At the r²SCAN level, AgAl2O3Br (Cm) (on the lattice of AgAl2O3I) (remark: without LO-TO splitting) shows a top zone-centre optical mode of 873 cm⁻¹.

At the PBEsol+DMFT level, 2H-MoTe<sub>2</sub> (P6<sub>3</sub>/mmc, hexagonal) shows a largest local d moment surviving at long times in the paramagnet of 0.000 Bohr magnetons and a highest instantaneous on-site magnetic moment of the d electrons of 1.785 Bohr magnetons.

According to GGA-PBEsol, ordered Ge<sub>0.2</sub>Sn<sub>0.8</sub>S (R-3m, rhombohedral) has an E<sub>form</sub> of -0.42 eV atom⁻¹.

At the HSE level, Mg<sub>2</sub>Sc<sub>2</sub>Ni (I4/mmm, tetragonal) (-1% isotropic strain within the (001) plane) shows a wavenumber of the lowest-lying optical phonon at the Brillouin zone centre (negative if imaginary) of 115.1 cm⁻¹.

At the MS0 level, NbP<sub>2</sub> (C2/m, monoclinic) (+2.4% [010] uniaxial strain) shows an atomic volume of 16.2 Å³/atom.

According to Tersoff (force field), BeO (P4<sub>2</sub>/mnm, tetragonal) (uniaxial [110] strain of +2%, laterally clamped) (remark: doubtful: the cell isn't fully relaxed) has an energy difference ΔE with respect to the unstrained lattice of 3.143 meV/atom and a uniaxial tensile stress (negative in compression) of 5.800 GPa.

According to HSE, BaCuO<sub>4</sub> (P-1, triclinic) (remark: doubtful: two programs disagree under PBEsol) has a c lattice constant of 6.085 Å.

According to DFT-LDA, Pb<sub>4</sub>CdTeSe<sub>4</sub> (I4/m, tetragonal) (remark: doubtful: it includes the strain energy of another functional's geometry) has an E<sub>form</sub> of -0.44 eV atom⁻¹.

According to PBEsol+SOC, MnCoZn<sub>4</sub> (P4/mmm, tetragonal) has a D(E) averaged from about 0.2 eV below to about 0.2 eV above E<sub>F</sub> of 0.559 states/eV per atom, a maximum site-projected spin moment of 2.617 Bohr magnetons and a largest absolute orbital contribution to an atom's magnetic moment of 0.011 Bohr magnetons.

Measurements on PbTiO3 (P4mm) find a volume of 12.62 Å³/atom (298 K, diffraction). According to PET-OMAD-S (machine-learned potential), tetragonal PbTiO<sub>3</sub> (P4mm, tetragonal) has an atomic volume of 12.6 Å³/atom.

According to PET-OMat-S (machine-learned potential), W<sub>3</sub>NbMo<sub>2</sub>Ru<sub>3</sub>Ni<sub>3</sub> (P-1, triclinic) has a transverse wave speed c<sub>T</sub> in a polycrystalline solid of 2.856 km s⁻¹ and a Debye temperature from elastic constants of 392.7 K.

According to r²SCAN, BaSrSn (F-43m) has an electron band mass of 0.96 m_e.

At the DFT-LDA level, MgCdZn<sub>2</sub>S<sub>4</sub> (R3m, rhombohedral) shows an E<sub>form</sub> of -1.05 eV atom⁻¹.

At the GGA-PBEsol level, Rb<sub>2</sub>PdH<sub>6</sub> (Fm-3m, cubic) (+0.8% [110] uniaxial strain) shows an atomic volume of 16.8 Å³/atom.

According to PET-OMAD-S (machine-learned potential), ZrAg<sub>2</sub>Ga (I4/mmm, tetragonal) has a Hill-averaged shear modulus G<sub>H</sub> of 22.58 GPa, an E<sub>Hill</sub> of 63.09 GPa, an elastic tensor component C<sub>11</sub> of 122.3 GPa, an elastic tensor component C<sub>12</sub> of 99.21 GPa, an elastic tensor component C<sub>13</sub> of 89.07 GPa and an elastic tensor component C<sub>33</sub> of 120.0 GPa.

When GeO2 (P42/mnm) is measured, the volume is 9.23 Å³/atom (diffraction). At the PBEsol+D3 level, beta-cristobalite-type GeO<sub>2</sub> (I-42d, tetragonal) shows an atomic volume of 15.0 Å³/atom.